DFT results

1. Ag₂TeS (Cmc2₁): DFT (r2SCAN) V/N 24.9 Å3/atom
2. CaZrBi (I4/mmm): r²SCAN+rVV10 V/N 27.7 Å3/atom
3. Ta₃C₂ (P-3m1): DFT (r2SCAN) V/N 12.8 Å3/atom
4. 3C-SiC: hybrid DFT (HSE06) V/N 10.3 Å3/atom; vs measured: volume 10.35 Å³/atom (diffraction)
5. Fe2Pd5 (C2/c): DFT (r2SCAN) V/N 14.4 Å3/atom
6. Sr15ZnCo8Nb8O48 (P1): r²SCAN+U V/N 11.7 Å3/atom
7. Gd₁₂Nb₃PO₂₈ (C2/m): DFT (r2SCAN) V/N 13.3 Å3/atom
8. CaHfIr₂ (P4/mmm): DFT (r2SCAN) V/N 18.5 Å3/atom
9. Al₂Si₂O₇ (C2/c): DFT (r2SCAN) V/N 10.5 Å3/atom
10. TiTaC2 (P4/mmm): DFT (r2SCAN) V/N 10.7 Å3/atom
11. CrSnSe3 (R-3): r²SCAN+rVV10 V/N 23.9 Å3/atom
12. ZrTiZnN (Cmcm): DFT (r2SCAN) V/N 13.9 Å3/atom
13. Zr₃CuO (Cmcm): DFT (r2SCAN) V/N 16.4 Å3/atom
14. CoNi7Si8 (P-1): DFT (r2SCAN) V/N 11.8 Å3/atom
15. Mg₃Rh₂Hg (P4/mmm): DFT (r2SCAN) V/N 16.3 Å3/atom
16. ZnAl2Se2S2 (C2): r²SCAN+rVV10 V/N 22.1 Å3/atom